Calculated properties

MEAM (force field) run on tetragonal MnFe2Ni (space group P4mm, tetragonal) finished: mean atomic volume = 11.8 A^3/atom
HSE06 run on cubic BaRa3Te4 (space group Pm-3m, cubic) finished: mean atomic volume = 46.5 A^3/atom
LDA run on orthorhombic ZrNi2Si2 (space group Fmmm, orthorhombic) finished: mean atomic volume = 13.2 A^3/atom [measured: ZrNi2Si2 (I4/mmm): volume = 13.61 Å³/atom (diffraction)]
r2SCAN run on Hf2Ta4SiGe3 (space group Amm2) finished: mean atomic volume = 16.9 A^3/atom
r2SCAN run on rhombohedral Fe6MnCo2 (space group R-3, rhombohedral) finished: mean atomic volume = 11.8 A^3/atom
r2SCAN run on triclinic Zr2Mo3WO16 (space group P1, triclinic) finished: mean atomic volume = 13.1 A^3/atom
PET-OMAD-S (machine-learned potential) run on orthorhombic Ag2Nb2Se5S (space group Amm2, orthorhombic) finished: mean atomic volume = 19.9 A^3/atom
PBEsol run on orthorhombic NaCa3Bi2H (space group Immm, orthorhombic) finished: mean atomic volume = 26.0 A^3/atom
PET-OMAD-S (machine-learned potential) run on monoclinic Cs2KRbTe6 (space group Cm, monoclinic) finished: mean atomic volume = 40.3 A^3/atom
MACE-MPA-0 (machine-learned potential) run on cubic BaSrIn (space group F-43m, cubic) finished: mean atomic volume = 47.5 A^3/atom
MEAM (force field) run on hcp titanium finished: mean atomic volume = 17.6 A^3/atom [measured: volume = 17.66 Å³/atom (diffraction)]
PBEsol run on Cr2CoB2 (space group P4/mbm) finished: mean atomic volume = 8.5 A^3/atom
PET-MAD-S 1.6 (machine-learned potential) run on orthorhombic Ag2BiSbSe4 (space group Imma, orthorhombic) finished: mean atomic volume = 24.4 A^3/atom
r2SCAN run on tetragonal TaPt8 (space group I4/mmm, tetragonal) finished: mean atomic volume = 15.5 A^3/atom
r2SCAN run on monoclinic K2Li2HfSe4 (space group C2/m, monoclinic) finished: mean atomic volume = 24.2 A^3/atom
EAM (force field) run on Ti2TaMo3 (space group P3m1) finished: mean atomic volume = 16.6 A^3/atom
PET-OMAD-S (machine-learned potential) run on hexagonal BaAgSi (space group P63/mmc, hexagonal) finished: mean atomic volume = 27.0 A^3/atom
PBEsol run on tetragonal Ru2PtAl3 (space group P4/mmm, tetragonal) finished: mean atomic volume = 13.5 A^3/atom
PBEsol run on tetragonal Y2Sc2In2O (space group I4/mmm, tetragonal) (remark: doubtful: it relaxed to a cell whose proportions differ from the given one's by over 8%) finished: mean atomic volume = 21.7 A^3/atom
PET-OMat-S (machine-learned potential) run on Ta3NbCr8 (space group P-4m2) finished: mean atomic volume = 13.9 A^3/atom
SevenNet-0 (machine-learned potential) run on orthorhombic Bi3SbSeTe5 (space group Imm2, orthorhombic) finished: mean atomic volume = 33.2 A^3/atom
r2SCAN run on monoclinic CdSiPAs (space group Cc, monoclinic) finished: mean atomic volume = 22.5 A^3/atom
r2SCAN run on tetragonal HfZrGa2 (space group I41md, tetragonal) finished: mean atomic volume = 18.8 A^3/atom
HSE06 run on tetragonal Ti4NiPt (space group P4/mmm, tetragonal) finished: mean atomic volume = 15.1 A^3/atom